{"formula": "FeCo6Cu", "sg": "R-3m", "xc": "DFT (r2SCAN)", "ΔHf [eV atom⁻¹]": 0.0}
{"formula": "Cu2S", "sg": "P43212", "xc": "DFT (r2SCAN)", "ΔHf [eV atom⁻¹]": -0.2, "measured": "Cu2S (chalcocite, P21/c): formation enthalpy = -79.5 kJ/mol (298.15 K)"}
{"formula": "BaHgPb", "sg": "P63/mmc", "xc": "DFT (PBEsol)", "cell volume per atom [Å^3/atom]": 34}
{"formula": "Zn3MoN4", "sg": "Pmn21", "xc": "r²SCAN+D4", "crystal density [g/cc]": 6.04, "E_compound − E_competing phases [meV per atom]": -124}
{"formula": "Ti3Ge", "sg": "Pm-3n", "xc": "DFT (PBE)", "magnetic moment per atom [μ_B/atom]": 0.0}
{"formula": "LaMn2Si2", "sg": "I4/mmm", "xc": "DFT (PBE)", "cell volume per atom [Å^3/atom]": 17, "measured": "volume = 17.96 Å³/atom (diffraction)"}
{"formula": "Eu2HClF2", "sg": "P-3m1", "xc": "DFT (r2SCAN)", "remark": "the magnetic order is undecided", "magnetic moment per atom [μ_B/atom]": 2.3}
{"formula": "LaBiO2Te", "sg": "Pnma", "xc": "r²SCAN+rVV10", "ΔHf [eV atom⁻¹]": -2.2}
{"formula": "MoB3P5", "sg": "P63mc", "case": "no spin", "xc": "DFT (r2SCAN)", "ΔHf [eV atom⁻¹]": -0.5}
{"formula": "FeAl", "sg": "P4/mmm", "xc": "DFT (r2SCAN)", "saturation magnetization [T]": 0.00, "absolute DOS spin polarization at EF [%]": 0.0, "E(lowest non-FM order) − E(FM) [meV per magnetic atom]": -179}
{"formula": "Cs2LiCrF6", "sg": "Fm-3m", "xc": "r²SCAN+U", "cell volume per atom [Å^3/atom]": 16}
{"formula": "RbNa2Zn3As3", "sg": "P-62m", "xc": "DFT (r2SCAN)", "cell volume per atom [Å^3/atom]": 25}
{"formula": "CeB6", "sg": "Pm-3m", "case": "no spin", "xc": "DFT (r2SCAN)", "crystal density [g/cc]": 4.90, "atomization energy per atom [eV atom⁻¹]": 6.43, "DOS at the Fermi level [per eV per atom]": 0.79, "measured": "CeB6 (Pm-3m): density = 4.69 g/cm³ (288 K)"}
{"formula": "Na4Ni2O5", "sg": "C2", "xc": "DFT (r2SCAN)", "largest atom-resolved magnetic moment [Bohr magnetons]": 1.74, "saturation magnetization [T]": 0.00, "E(lowest non-FM order) − E(FM) [meV per magnetic atom]": -78}
{"formula": "K2Be(CO3)2", "sg": "C2/c", "xc": "r²SCAN+rVV10", "crystal density [g/cc]": 2.29, "E_compound − E_competing phases [meV per atom]": 3, "atomization energy per atom [eV atom⁻¹]": 5.51}
{"formula": "CsIF6", "sg": "Fm-3m", "xc": "DFT (PBE)", "cell volume per atom [Å^3/atom]": 32}
{"formula": "CsReBr2Cl2", "sg": "C2/c", "xc": "r²SCAN+rVV10", "crystal density [g/cc]": 4.99, "E_compound − E_competing phases [meV per atom]": 283}
{"formula": "PbCdTi2O6", "sg": "R-3", "xc": "DFT (r2SCAN)", "magnetic moment per atom [μ_B/atom]": 0.0}
{"formula": "Sc4Ge4B3", "sg": "R3m", "xc": "DFT (r2SCAN)", "magnetic moment per atom [μ_B/atom]": 0.0}
{"formula": "Pb2TiO4", "sg": "Imm2", "xc": "vdW-DF-cx", "ΔHf [eV atom⁻¹]": -2.0}
{"formula": "Zn2Ni3Co2Se7", "sg": "C2", "xc": "DFT (r2SCAN)", "crystal density [g/cc]": 5.51, "atomization energy per atom [eV atom⁻¹]": 3.56}
{"formula": "LiFe2O3", "sg": "P-1", "xc": "hybrid DFT (HSE06)", "cell volume per atom [Å^3/atom]": 9}
{"formula": "NbI2Br3", "sg": "C2/m", "xc": "r²SCAN+D4", "ΔHf [eV atom⁻¹]": -0.8}
{"formula": "AlF3", "sg": "Fd-3m", "xc": "DFT (r2SCAN)", "cell volume per atom [Å^3/atom]": 14, "measured": "AlF3 (R-3c): volume = 10.92 Å³/atom (diffraction)"}